Calculated properties

Crystal & Symmetry & System & measured & Method & Remark & Result \\
\hline
ordered CuIn0.5Al0.5S2 & No. 164 & - & - & DFT-PBE & - & average electron effective mass 0.35 m_e \\
orthorhombic NiGe & - & - & - & DFT-PBE & - & density of states N(E) averaged over approximately E_F ± 0.2 eV 0.274 states/eV per atom \\
ScGa2AlO6 & P4/mmm & - & - & DFT-PBE & - & density of states N(E) averaged over approximately E_F ± 0.2 eV 0.628 states/eV per atom \\
Cd1 Co4 O5 & No. 8 & - & - & PET-OMat-S (machine-learned potential) & - & lowest optical-branch frequency at the BZ center (negative for an imaginary mode) 59.58 cm⁻¹ \\
RuAg & P4/mmm & on the lattice of RuIr & - & PW91 & - & density of states N(E) averaged over approximately E_F ± 0.2 eV 1.520 states/eV per atom; average v_F 3.261 10⁵ m/s \\
Lu1 O4 Ta1 & No. 115 & - & - & RPBE & doubtful: it includes the strain energy of another functional's geometry & formation enthalpy -2.83 eV per atom \\
ordered SrCuSi0.5Ge0.5 & No. 25 & (001)-plane biaxial strain: +2% & - & PET-MAD-S 1.6 (machine-learned potential) & - & ΔE vs. the undeformed cell 5.159 meV/atom; average in-plane stress (tensile positive) 1.757 GPa \\
Mg1 O6 Zn5 & No. 156 & under uniaxial strain of +1% in the [1-100] direction & - & rigid-ion Morse (force field) & - & average volume per atom 11.7 Å3/atom \\
Sc3AlO6 & R3 & - & - & DFT-r2SCAN & - & average electron effective mass 2.54 m_e \\
SnSSe & - & sheet & - & HSEsol & - & EA 5.18 eV \\
epsilon-GaTe & - & - & GaTe (monoclinic layered, C2/m): band gap 1.66 eV (photoluminescence) & PBE+D3 & - & calculated bandgap 0.36 eV \\
TaVRe & Imma & -1% uniaxial strain along [001] & - & DFT-r2SCAN & - & density of states N(E) averaged over approximately E_F ± 0.2 eV 0.744 states/eV per atom \\
Ag1 F2 Li1 & No. 123 & - & - & DFT-PBE & - & average electron effective mass 0.48 m_e \\
Na4AsF & R-3m & - & - & DFT-PBEsol & - & calculated bandgap 0.00 eV \\
V2GaN MAX phase & - & under uniaxial strain of -1% in the [0001] direction & - & DFT-PBEsol & - & average volume per atom 11.5 Å3/atom \\
ordered Cs0.25Rb0.75H & No. 221 & under uniaxial strain of +0.75% in the [110] direction & - & DFT-PBE & - & average volume per atom 29.1 Å3/atom \\